Experimentally, MoO3 (Pnma) has a volume of 12.69 Å³/atom (diffraction).
Q: What does HISS give for beta-MoO3 (P21/c)?
A: The volume is 13.5 A^3/atom.

Q: What does r²SCAN give for In$_2$Al$_2$N$_3$Sb (Pm, monoclinic) (-1.5% isotropic strain within the (100) plane)?
A: The longest N bond length in the first coordination shell is 1.979 Å and the lattice strain perpendicular to the (100) planes is 1.246 %.

Q: What does PBEsol give for CsKTiF$_6$ (P312, trigonal) (remark: doubtful)?
A: The reciprocal of the direction-averaged inverse hole effective mass is 3.656 m₀.

Q: What does rSCAN give for Ti4Cr4C3N (I4mm)?
A: The electronic density of states near the Fermi level (within about 0.4 eV) is 0.392 states/eV per atom.

Task: estimate the HSE06 result for SrAgAsO$_4$ (Cmcm, orthorhombic).
Answer: calculated minimum direct energy gap 4.109 eV

Q: What does HSE06 give for Cu$_2$Al$_3$ (I4/mmm, tetragonal) (remark: without LO-TO splitting)?
A: The maximum zone-center phonon frequency (no LO-TO splitting) is 267 1/cm.

Task: estimate the SevenNet-0 (machine-learned potential) result for Ba$_2$CdH$_6$ (P$\bar{3}$m1, trigonal).
Answer: volume 14.7 A^3/atom

Task: estimate the HSE06@PBE result for In$_2$GaN$_3$ (P$\bar{3}$m1, trigonal) (+1% isotropic strain within the (0001) plane).
Answer: calculated minimum direct energy gap 1.465 eV

Task: estimate the OFR2 result for ZrZnSn$_2$ (P4/mmm, tetragonal) (constrained to the ZrZnAl$_2$ lattice).
Answer: electronic density of states near the Fermi level (within about 0.2 eV) 0.441 states/eV per atom and average electron speed at the Fermi level 7.160 10⁵ m/s

Q: What does r²SCAN+D3(BJ) give for BSe (R-3m) (+2% biaxial strain in the (0001) plane) (remark: doubtful: two programs disagree under rev-vdW-DF2)?
A: The c-axis length is 21.06 Å and the lattice strain perpendicular to the (0001) planes is -0.497 %.

Q: What does vdW-DF3-opt1 give for Hf$_2$Ir (I4/mcm, tetragonal)?
A: The electronic density of states near the Fermi level (within about 0.2 eV) is 0.918 states/eV per atom.

Q: What does vdW-DF3-opt1 give for Ta$_2$MoN$_3$ (R32, rhombohedral) (+2% axial strain in the [0001] direction)?
A: The electronic density of states near the Fermi level (within about 0.2 eV) is 0.401 states/eV per atom, the elastic strain energy is 8.600 meV/atom and the tension-positive uniaxial stress is 13.26 GPa.

Task: estimate the LDA result for GaSeF (C2/m, monoclinic).
Answer: volume 18.1 A^3/atom

Task: estimate the LDA result for In$_5$As$_4$Sb (Imm2, orthorhombic).
Answer: calculated band gap 0.00 eV

Task: estimate the MS-B86bl result for HfV3P2 (I4mm) (+1.5% biaxial strain in the (110) plane).
Answer: calculated band gap 0.00 eV

Task: estimate the HSE06 result for ThSi2-type YSi2 (I41/amd) (+3% uniaxial strain along [100], other dimensions held) (remark: without LO-TO splitting).
Answer: maximum zone-center phonon frequency (no LO-TO splitting) 416 1/cm